DFT results

Sc2CdSi2 (P4/mbm)
functional: LDA
mean density of states in a window of roughly ±0.2 eV centred on EF: 0.354 states/eV per atom

MoRh3Al2 (P4/mmm)
functional: PBEsol
K0: 240 GPa

TiNiCuAl (F-43m), at 12 GPa
functional: PET-OMAD-S (machine-learned potential)
lowest optical-branch frequency at the BZ center (negative for an imaginary mode): 151.2 cm-1

YbNi2Si2 (I4/mmm), +1.5% biaxial strain in the (100) plane
functional: r2SCAN
calculated band gap: 0.0 eV

damiaoite (PtIn2)
functional: LDA
remark: doubtful
mean density of states in a window of roughly ±0.4 eV centred on EF: 0.328 states/eV per atom

MgAg2SnS4 (P-42m)
functional: SOGGA
electron band mass: 0.12 m₀

CaCd2Zn2Te5 (R3m), +0.75% strain applied along the [0001] axis
functional: r2SCAN+rVV10
volume: 34 Å3/atom

KAsO3 (R-3)
functional: TM
calculated band gap: 3.3 eV

In7Sn2 (P-31m), +0.8% equibiaxial strain in (11-20)
functional: OFR2
strain energy per atom: 0.663 meV per atom
avg. in-plane stress (+ = tension): 0.576 GPa

CaSc2ZrO6 (R-3)
functional: HISS
calculated smallest valence-to-conduction band gap at the same k-point: 6.994 eV
mh* (harmonic average over directions): 2.616 m₀

KLi2F3 (Immm), +1.6% equibiaxial strain in (010)
functional: PBEsol
calculated band gap: 7.1 eV

SrCu2O4 (I41/a)
functional: PBEsol
remark: doubtful
mh* (harmonic average over directions): 6.597 m₀

Ca3InO (Pm-3m)
functional: HSE06
remark: doubtful: it includes the strain energy of another functional's geometry
formation energy: -1.4 eV per atom

Sc4HfAg (P4/mmm)
functional: PET-OMat-S (machine-learned potential)
lowest optical-branch frequency at the BZ center (negative for an imaginary mode): 55.24 cm-1

SrCaPt3Zn (R3m), -0.75% strain applied along the [1-100] axis
functional: MACE-MPA-0 (machine-learned potential)
remark: without LO-TO splitting
highest-frequency Γ mode without LO–TO splitting: 202 cm-1

cubic perovskite BaMoO3, +0.5% strain applied along the [001] axis
functional: r2SCAN
mean density of states in a window of roughly ±0.2 eV centred on EF: 0.383 states/eV per atom
strain energy per atom: 0.118 meV per atom
uniaxial stress σ (positive in tension): 0.775 GPa

RbCdTlCl6 (P312)
functional: r2SCAN
lowest optical-branch frequency at the BZ center (negative for an imaginary mode): 46.27 cm-1

MnP-type nickel monosilicide (Pnma)
functional: r2SCAN
volume: 12 Å3/atom
experiment: volume 12.09 Å³/atom (diffraction)

YZrC2 (P4/mmm)
functional: PBEsol
remark: doubtful
EPC constant λ: 0.449

La2PtCuGe2 (P-6m2)
functional: PBEsol
lowest optical-branch frequency at the BZ center (negative for an imaginary mode): 34.41 cm-1
phonon-limited in-plane resistivity ρab at 300 K: 75.98 micro-ohm cm
phonon-limited electrical resistivity ρc at 300 K: 653.7 micro-ohm cm
EPC constant λ: 0.984
electronic MFP λe (T = 300 K): 2.733 nm

VFe5 (P2/m)
functional: PBEsol
remark: doubtful
a: 3.929 Å
b: 2.870 Å
c lattice constant: 6.224 Å
density ρ: 8.233 g/cm^3
average nearest-neighbor distance: 2.431 Å
average distance from V to its 8 nearest neighbors: 2.435 Å

SrCaSe4 (P2/c)
functional: SCAN+rVV10
calculated band gap: 1.3 eV

Hf3Se5Te (R3)
functional: PET-OMat-S+D3(BJ) (machine-learned potential)
formation energy: -1.2 eV per atom

CrNbC2 (Pmm2)
functional: RPA@r2SCAN
formation energy: 0.0 eV per atom

Ba2SrSO6 (Fm-3m), at 1.5 GPa
functional: PBEsol
static dielectric constant ε0: 16

Rb4ClBr3 (Pm-3m), +1.2% strain applied along the [110] axis
functional: HSE06
calculated band gap: 5.5 eV

MnInNO (Pmc21), on the lattice of MgInNO
functional: HSE06
mean density of states in a window of roughly ±0.2 eV centred on EF: 0.044 states/eV per atom
spin polarisation in the vicinity of the Fermi level: 83.53 %
largest single-site spin moment (m_max): 4.202 μ_B

Hf3ZrPd6Ag2 (I4mm)
functional: SevenNet-0 (machine-learned potential)
K0: 148 GPa

Ti2CuAg3 (P-6m2), -1.5% equibiaxial strain in (11-20)
functional: EAM (force field)
remark: without LO-TO splitting
highest-frequency Γ mode without LO–TO splitting: 318 cm-1

Pt4TeS3Se4 (Cm)
functional: r2SCAN+D3(BJ)
density ρ: 8.799 g/cm^3
average nearest-neighbor distance: 2.454 Å
a: 10.54 Å
b: 7.385 Å
c lattice constant: 8.285 Å
conventional unit-cell parameter β: 129.4 degrees

Li2BeSiTe4 (I-4)
functional: PBEsol+D3(BJ)
formation energy: -0.4 eV per atom

RbNaS (P4/nmm), +1% strain applied along the [001] axis
functional: PBEsol
mean transverse normal strain: -0.342 %